Computed values

Within r²SCAN+rVV10, Fe4Ir in I4/m is found to have a density of 11.20 g/cm³, an energy above competing phases of 4 meV/atom, a cohesive energy of 5.59 eV/atom and a states at Fermi level of 0.43 per eV per atom.

Pt3Cu4Ag in Pmmm was studied in r²SCAN, where its formation energy equals -0.08 eV per atom.

CsCl-type FeRh was studied in r²SCAN, where its largest atomic moment equals 3.43 μB, its magnetisation equals 1.91 T, its size of the spin polarisation at Fermi level equals 83 % and its lead of parallel spins over the best other order equals 56 meV per magnetic atom. In the lab, it shows an ordered moment of 3 μB (CsCl structure, for Fe, neutron scattering) and a saturation moment per atom of 1.85 μB (CsCl-type, polycrystal, 52.0 at.% Rh; high-temperature ferromagnetic phase, extrapolated to 0 K, magnetization).

the (001) SiTi2 surface in I4/mcm was studied in PBEsol, where its work function equals 4.48 eV.

LiPaPd6 in P4/mmm was studied in r²SCAN, where its volume equals 16.0 Å³ per atom.

Within r²SCAN, Ba(ClO4)2 in Fddd is found to have a magnetic moment of 0.00 μB per atom.

Within r²SCAN+rVV10, at 0 K, by one route, Ba3Lu4O9 in R3 is found to have a spontaneous polarisation of 1.9 μC/cm².

Within derived from displacements and Berry phases for the dielectric response (r²SCAN+U), BiFeMnO6Sr in R3 is found to have a mean frequency of the polar vibrations of 123 cm⁻¹.

Within r²SCAN+rVV10, SbSn5Te4 in I4/mmm is found to have a density of 6.56 g/cm³, an energy above competing phases of 17 meV/atom, a cohesive energy of 3.19 eV/atom and a states at Fermi level of 0.24 per eV per atom.

Al2CS in R-3m was studied in r²SCAN, where its bulk modulus equals 43 GPa.

the (100) N3TaZn2 surface in Cmc21 was studied in r²SCAN, where its surface energy equals 1.12 J/m².

Within r²SCAN, Pd2Ti3 in P4/mmm is found to have a volume of 15.8 Å³ per atom.